DFT results

According to DFT (r2SCAN), the (010) surface of orthorhombic OsSe2 (space group #58) (14.9 Å slab) has a VBM depth below vacuum of 5.08 eV.

At the HSE06@PBE level, a freestanding sheet of orthorhombic SnGeSSe (space group #26) (N = 3 layers) (remark: doubtful) shows a VBM depth below vacuum of 5.13 eV.

At the DFT (PBEsol) level, the (110) surface of zinc blende BP (space group #216) (11.2 Å slab) shows a VBM depth below vacuum of 5.54 eV.

At the HSE06@PBE level, the (100) surface of K2NiF4-type Ba2ZrS4 (12.3 Å slab) shows a VBM depth below vacuum of 5.09 eV.

According to hybrid DFT (HSE06), the (11-20) surface of trigonal In2GaPAs2 (space group #156) (6.3 Å slab) has a VBM depth below vacuum of 5.49 eV.

According to DFT (PBEsol), the (001) surface of anatase HfO2 (space group I41/amd) (7.8 Å film) has a VBM depth below vacuum of 5.96 eV.

At the DFT (PBEsol) level, the (11-20) surface of rhombohedral HgZn4Se3Te2 (space group #160) (6.2 Å slab) shows a VBM depth below vacuum of 5.38 eV.

When Sn3N4 (Fd-3m) is measured, the ionisation energy is 5.9 eV (film). According to DFT (r2SCAN), the (0001) surface of β-Sn3N4 (space group P63/m) (3.5 Å film) has a VBM depth below vacuum of 6.28 eV.

Measurements on SiO2 (amorphous) find an ionisation energy of 9.4 eV. At the DFT (PBEsol) level, the (001) surface of stishovite (SiO2) (space group #136) (8.1 Å slab) shows a VBM depth below vacuum of 6.78 eV.

According to DFT-LDA, a freestanding sheet of monoclinic InGaSeTe (space group #8) (N = 2 layers) (remark: doubtful) has a VBM depth below vacuum of 5.20 eV.

At the hybrid DFT (HSE06) level, a freestanding sheet of rhombohedral Sb2SeTe2 (space group #160) (N = 2 layers) (remark: doubtful) shows a VBM depth below vacuum of 4.70 eV.

According to PW91, a (110)-oriented slab of InP (~8 Å thick, outermost P replaced by As) has a VBM depth below vacuum of 4.94 eV.